First-principles data

- W2O3I4 in C2/m: HSE06+D3 E_f -0.97 eV per atom
- monoclinic BaGeF4 in C2/m: r2SCAN+rVV10 net spin moment 0.00 Bohr magnetons per atom
- hexagonal CuB9N9I in P-6: r2SCAN+rVV10 E_f -1.27 eV per atom
- NbS in P-6m2: DFT-r2SCAN theoretical density 6.64 g cm⁻³, energy above the convex hull of competing phases 81 meV/atom, E_coh per atom 5.76 eV per atom, density of states at the Fermi energy 0.63 per eV per atom
- orthorhombic HPO3 in P2_12_12_1: r2SCAN+rVV10 net spin moment 0.00 Bohr magnetons per atom
- LuMg2Ir2Ga3 in P-6m2: DFT-PBE theoretical density 9.27 g cm⁻³, energy above the convex hull of competing phases 88 meV/atom, E_coh per atom 4.18 eV per atom, density of states at the Fermi energy 0.40 per eV per atom
- byströmite (magnesium antimonate): DFT-PBE calculated minimum direct band gap 1.06 eV [expt.: optical gap = 4.3 eV (powder, optical)]
- Sr2GaSbO6 in I4/m: DFT-r2SCAN V/N 12.2 Å^3/atom